Calculated properties

[DFT (r2SCAN)] O6Ta2V (C2/m): largest single-site spin moment (m_max) = 2.631 μ_B
[HLE16] CsF4Mn (P4/n): largest single-site spin moment (m_max) = 4.035 μ_B [experiment: ordered moment = 4 μB (for Mn, 2.2 K, neutron powder diffraction)]
[DFT (r2SCAN)] Br5NiRb2(100) surface (I4mm), thickness t = 7.4 Å: largest single-site spin moment (m_max) = 0.903 μ_B
[r2SCAN+rVV10] CoCs2O4Si (Cmc2_1): largest single-site spin moment (m_max) = 2.484 μ_B
[AK13] Ca2MnSe3 (Cmcm): largest single-site spin moment (m_max) = 4.378 μ_B
[DFT (r2SCAN)] Cl5Cs2Ni(100) surface (I4mm), thickness t = 14.4 Å: largest single-site spin moment (m_max) = 0.860 μ_B
[DFT (r2SCAN)] Cr2FeKO8 (C2/m) (remark: not the ground state): largest single-site spin moment (m_max) = 3.987 μ_B
[mBJ] SrCaTi2N4 (P4mm), neutral Ti vacancy (site 1 of 2), 32-atom cell: largest single-site spin moment (m_max) = 0.658 μ_B
[HISS] INpO (P4/nmm): largest single-site spin moment (m_max) = 3.437 μ_B
[hybrid DFT (HSE06)] MoN2Na4O2 (P-1), Cl_O defect (4-fold site), sublattice concentration 1/8 (remark: doubtful: differences from other cells or methods may come from unequal k-meshes, smearings or other settings): largest single-site spin moment (m_max) = 0.377 μ_B
[BLYP] Cl6ReTl2(111) surface (Fm-3m), thickness t = 11.2 Å (remark: not the ground state): largest single-site spin moment (m_max) = 2.100 μ_B
[DFT (r2SCAN)] TlCoCl3 (thallium cobalt trichloride) (P6_3/mmc): largest single-site spin moment (m_max) = 2.616 μ_B